First-principles data

AlFeTi$_2$ (P4/mmm, No. 123) by r2SCAN => minimum titanium–iron bond distance d$_{min}$ 2.60 Å, minimum titanium–aluminum bond distance d$_{min}$ 2.77 Å
Pt$_5$PdNi$_6$ (Immm, No. 71) by r2SCAN => absolute local spin moment on Ni including SOC 0.93 Bohr magnetons, absolute local spin moment on Pd including SOC 0.32 Bohr magnetons, absolute local spin moment on Pt including SOC 0.38 Bohr magnetons, net spin moment with SOC 7.30 μB per formula unit
orthorhombic dicalcium silicide (Pnma, No. 62) by r2SCAN shifted to the HSE06 gap => static index of refraction (electronic only) 3.56, high-frequency dielectric constant ε$_∞$ 12.7, 589 nm refractive index 4.56, birefringence in the long-wavelength limit 0.101, birefringence at 589 nm 1.086, photon energy at which the direct absorption coefficient reaches 1 μm⁻¹ 1.11 eV; vs lab value: Ca2Si (Pnma): refractive index 3.53 (film, transmission and reflection spectra)
Zr3Mo (P4/mmm) by r2SCAN => Re(ε) at 633 nm -3.5, imaginary part of the relative permittivity at 633 nm 19
Sc$_2$P$_3$N$_7$ (P-42$_1$m, No. 113) by r2SCAN => shear elastic modulus 118 GPa, modulus of elasticity 295 GPa, Poisson's ratio 0.25, theoretical density 3.74 g/cm^3, bulk modulus 194 GPa, A$_U$ 0.70
Pt$_7$Ca$_3$B$_2$ (R-3m, No. 166) by r2SCAN => DOS at E$_F$ with SOC 0.20 per eV per atom, E$_{coh}$ with spin-orbit coupling 5.44 eV per atom
Pt$_7$Mg$_{12}$La$_2$ (P-6, No. 174) by r2SCAN => density of states at the Fermi level 0.39 per eV per atom
MnCa$_6$O$_8$ (Fm-3m, No. 225) by r2SCAN+U => maximum spin moment within an atomic sphere 2.76 Bohr magnetons
TcCeAsN (P4/nmm, No. 129) by r2SCAN => 4s orbital population per As atom (occupied states) 1.6, occupied As 4s band centre relative to E$_F$ -11.60 eV, 4p orbital population per As atom (occupied states) 3.5, occupied As 4p band centre relative to E$_F$ -3.80 eV, 2p orbital population per N atom (occupied states) 3.6, occupied N 2p band centre relative to E$_F$ -2.77 eV
C16H17ClN4OS (P-1) by r2SCAN+rVV10 => 2p orbital population per C atom (occupied states) 2.7, occupied C 2p band centre relative to the VBM -5.19 eV, 1s orbital population per H atom (occupied states) 0.7, occupied H 1s band centre relative to the VBM -5.85 eV, 2p orbital population per O atom (occupied states) 4.7, occupied O 2p band centre relative to the VBM -3.77 eV
hexagonal perovskite rubidium nickel chloride by r2SCAN+U => CBM effective mass 11.00 mₑ
La2Cu2O5 (C2/m) by r2SCAN => B/G 2.31, longitudinal wave speed c$_L$ 5.58 km s⁻¹, transverse sound velocity 2.92 km s⁻¹, average elastic wave velocity v$_m$ 3.27 km s⁻¹, T$_D$ 404 K, lower limit of lattice thermal conductivity 1.1 W/(m·K)
ZnCuYGe$_2$ (I-4m2, No. 119) by r2SCAN => absolute value of the nuclear quadrupole coupling constant of germanium 38.1 MHz, highest-frequency Ge NQR line 6.31 MHz
TaInBaO$_5$ (C2/c, No. 15) by r2SCAN shifted to the HSE06 gap => photon energy at which the direct absorption coefficient reaches 1 μm⁻¹ 4.71 eV, computed absorption threshold measured from the band-gap energy 0.43 eV, photon energy at which the direct absorption coefficient reaches 10 μm⁻¹ 5.30 eV, direct contribution to the absorption coefficient at 589 nm 0.00 per μm, theoretical maximum power conversion efficiency of a 0.5 μm thick solar cell from direct absorption 0.0 %
Mn$_2$Si$_2$O$_7$ (C2/m, No. 12) by r2SCAN+U => mean Bader basin volume V$_{Bader}$ of Mn 8.9 Å^3, mean Bader basin volume V$_{Bader}$ of Si 2.7 Å^3, mean Bader basin volume V$_{Bader}$ of O 14.1 Å^3
Sr2Au4Ge3As (P-4m2) by r2SCAN => 11 component of the elastic stiffness tensor in Voigt notation 108 GPa, 12 component of the elastic stiffness tensor in Voigt notation 58.0 GPa, 13 component of the elastic stiffness tensor in Voigt notation 72.2 GPa, 33 component of the elastic stiffness tensor in Voigt notation 114 GPa, 44 component of the elastic stiffness tensor in Voigt notation 27.7 GPa, 66 component of the elastic stiffness tensor in Voigt notation 21.8 GPa